First-principles data

## Sn2Si6C7Ge in P3m1, no. 156, C-site P (site 5 of 7), 14.3% P
DFT (PBEsol) results
remark: doubtful
density of states within about 0.4 eV of the Fermi level: 0.204 states/eV per atom

## orthorhombic WTe2
PBE+D3(BJ) results
formation energy: -0.08 eV/atom
expt.: formation enthalpy -38 kJ/mol (single crystal, 298.15 K, fluorine combustion calorimetry)

## alpha-GeSe, sheet, 3 layers
rev-vdW-DF2 results
electron affinity: 3.84 eV
expt.: GeSe (Pnma): electron affinity 4.27 eV (ionisation energy less the band gap)

## YCo2B2 in I4/mmm, no. 139, Co-site Pd, 1 in 10
DFT-LDA results
density of states within about 0.4 eV of the Fermi level: 0.384 states/eV per atom

## alpha-quartz GeO2(0001) surface, 7.7 Å film
DFT (PBE) results
electron affinity: 5.57 eV

## Cu3Au-type Ag3Au
PW91 results
remark: doubtful: it includes the strain energy of another functional's geometry
formation energy: -0.05 eV/atom

## Ba2TiNbO6 in P4/mmm, no. 123, neutral Ba vacancy, 30-atom cell, from the pure elements
PET-MAD-S 1.6 (machine-learned potential) results
formation energy: 3.77 eV

## FeCo5(11-20) surface in P-6m2, no. 187, 6.1 Å film
DFT (PBEsol) results
density of states within about 0.2 eV of the Fermi level: 0.954 states/eV per atom
largest spin moment on one atom: 2.856 μB

## TaWSe4 in C2/m, no. 12, sheet, 2 layers
optB88-vdW results
density of states within about 0.2 eV of the Fermi level: 0.529 states/eV per atom

## Be3La2As4 in P-6m2, no. 187
PET-MAD-S 1.6 (machine-learned potential) results
formation energy: -0.74 eV/atom

## RuRhO4(0 0 1) surface in P2_1/c, no. 14, 5.1 Å film
MACE-MPA-0 (machine-learned potential) results
surface energy: 1.17 J/m2

## Si3Ge2Sn in Imm2
DFT-LDA results
calculated smallest direct gap: 0.283 eV